First-principles data

tetragonal Ti2AgScO6 (space group I-42m, tetragonal)
functional: PBEsol
formation energy: -2.67 eV/atom

rhombohedral InS (space group R3m, rhombohedral), at the lattice parameters of InSe
functional: PBE+D3(BJ)
lowest optical phonon at the zone centre (negative if imaginary): 43.56 cm⁻¹

hexagonal Pd2Ge (space group P-62m, hexagonal), under biaxial strain of +3% in the (0001) plane
functional: PET-OMAD-S (machine-learned potential)
energy relative to the unstrained cell: 3.924 meV/atom
mean in-plane stress, positive in tension: 1.509 GPa

rock-salt TiN
functional: PBE
remark: without LO-TO splitting
highest zone-center phonon: 508 cm-1

tetragonal Cu2TaYSi4 (space group P4mm, tetragonal)
functional: PBEsol
density of states within about 0.2 eV of the Fermi level: 0.280 states/eV per atom

rhombohedral SnPb4SeTe4 (space group R3m, rhombohedral)
functional: PBE
formation energy: -0.41 eV/atom

orthorhombic VTa3O10 (space group Amm2, orthorhombic)
functional: PBEsol0
computed smallest direct gap: 3.983 eV

hexagonal Cu4Hf3Ge2 (space group P-62m, hexagonal), +2.4% [11-20] uniaxial strain
functional: r²SCAN
volume: 15.5 Å³/atom

trigonal Ge2SbScTe5 (space group P3m1, trigonal)
functional: LDA
computed band gap: 0.24 eV

trigonal ordered Si0.5Ge0.25Sn0.25 (space group P3m1, trigonal)
functional: revPBE
remark: doubtful: it includes the strain energy of another functional's geometry
formation energy: 0.14 eV/atom

spinel CdY2Se4 (space group Fd-3m)
functional: PBEsol
electron effective mass: 0.14 m_e

Au5Cu3Sn8 (space group C2/m), -0.75% biaxial strain in the (001) plane
functional: MACE-MPA-0 (machine-learned potential)
volume: 22.0 Å³/atom

fluorite CaF2, -1% [001] uniaxial strain
functional: MACE-MPA-0 (machine-learned potential)
energy relative to the unstrained cell: 0.550 meV/atom
uniaxial stress, positive in tension: -1.255 GPa

orthorhombic InGaMgO4 (space group Imma, orthorhombic)
functional: MACE-MPA-0+D3(BJ) (machine-learned potential)
remark: without LO-TO splitting
highest zone-center phonon: 628 cm-1

Hf4SSe7 (space group Cm), +2.4% biaxial strain in the (100) plane
functional: MACE-MPA-0+D3(BJ) (machine-learned potential)
energy relative to the unstrained cell: 10.56 meV/atom
mean in-plane stress, positive in tension: 2.867 GPa

orthorhombic YbSi (space group Cmcm, orthorhombic), under biaxial strain of +1% in the (100) plane
functional: PBE
volume: 23.6 Å³/atom

Ge3Si3N8 (space group P-6), +1% biaxial strain in the (0001) plane
functional: PBE
computed band gap: 3.06 eV

cubic ordered Ba0.75Sr0.25O (space group Pm-3m, cubic), +3% [001] uniaxial strain
functional: PBE
volume: 20.9 Å³/atom

trigonal ordered Ga0.75Al0.25N (space group P3m1, trigonal), -1.6% [0001] uniaxial strain
functional: PET-OMAD-S (machine-learned potential)
volume: 11.0 Å³/atom

gamma-FeNaO2
functional: PBEsol
formation energy: -1.53 eV/atom
expt.: Na2Fe2O4 (phase not stated): formation enthalpy -1330.5 kJ/mol, or -1.7237 eV/atom (298 K)

tetragonal InSc2YN4 (space group I-4m2, tetragonal), under biaxial strain of -1.2% in the (110) plane
functional: PBE
energy relative to the unstrained cell: 4.629 meV/atom
mean in-plane stress, positive in tension: -4.732 GPa

orthorhombic NiPtCo2 (space group Cmmm, orthorhombic)
functional: EAM (force field)
bulk modulus: 195 GPa

trigonal ordered HfS0.5Se1.5 (space group P-3m1, trigonal), P-3m1 ordering, 25% unlike pairs
functional: PBE0
computed band gap: 1.59 eV
expt.: HfS0.5Se1.5 (alloy, P-3m1): band gap 1.35 eV (300 K, optical absorption edge)

AlGa (space group P4/mmm)
functional: PBE
volume: 17.6 Å³/atom

Re2AgGa (space group P4/mmm)
functional: optB88-vdW
density of states within about 0.2 eV of the Fermi level: 0.883 states/eV per atom
mean Fermi velocity: 4.408 10⁵ m/s

GeSnS2Se2, sheet, +2.4% biaxial strain in its plane
functional: PBE+D3(BJ)
computed smallest direct gap: 0.496 eV

Co3Au3Sn2 (space group R-3m)
functional: vdW-DF-cx
remark: doubtful: it includes the strain energy of another functional's geometry
formation energy: 0.25 eV/atom

BN (space group Fm-3m)
functional: LDA (VWN)
remark: doubtful: it includes the strain energy of another functional's geometry
energy relative to the P-6m2 structure: 1665 meV/atom

phenacite-type Ge3N4, under biaxial strain of +3% in the (0001) plane
functional: r2SCAN+D3(BJ)
volume: 12.8 Å³/atom

tetragonal ordered Na0.5Li0.5AgSe (space group P4mm, tetragonal)
functional: PBEsol
elastic constant C44: 8.96 GPa
Poisson's ratio (Hill average): 0.349
longitudinal speed of sound in a polycrystal: 3.329 km/s
transverse speed of sound in a polycrystal: 1.603 km/s
elastic Debye temperature: 198.3 K

monoclinic AlSc2BN4 (space group Pm, monoclinic)
functional: r²SCAN
electron effective mass: 0.57 m_e

tetragonal ordered HgSe0.5Te0.5 (space group P-4m2, tetragonal), sheared by +5.4% between the [110] and [001] axes
functional: PET-OMat-S+D3(BJ) (machine-learned potential)
remark: without LO-TO splitting
highest zone-center phonon: 151 cm-1